Computed values

crystal, symmetry, functional, volume [Å³ per atom], experiment
Ba2Mg3In, "R-3m, #166", r²SCAN, 32.7, -
Cr3Te2S2, "C2/m, #12", r²SCAN, 21.6, -
Co2FeGe, "P4/mmm, #123", r²SCAN, 11.8, -
Cs2MnNp2S6, "C2/m, #12", r2SCAN+rVV10, 29.9, -
Cu2InSnS4, "I-42m, #121", r²SCAN, 22.1, -
La2Pd2Zn3, "C2/m, #12", r²SCAN, 20.8, -
SrPt2Zn5, "Immm, #71", r²SCAN, 18.6, -
RbNi4(PO4)3, "Pnnm, #58", r2SCAN+U, 12.0, -
Sc3RuPt2Ga3, "P-62m, #189", r²SCAN, 16.9, -
La2Cu3ZnAl4, "P-4m2, #115", r²SCAN, 19.0, -
Ba6BiSe2Br3, "C2/m, #12", r2SCAN+rVV10, 37.6, -
GdTiGe, "P4/nmm, #129", r²SCAN, 21.5, volume 21.32 Å³/atom (diffraction)
Sc6Fe2Ru, "Immm, #71", r²SCAN, 19.4, -
FeInF3, I4/mcm, r2SCAN+U, 14.6, -
epsilon-NiIn, "P6/mmm, #191", r²SCAN, 17.0, -
Cs2TeS4, "C2/m, #12", r2SCAN+rVV10, 32.1, -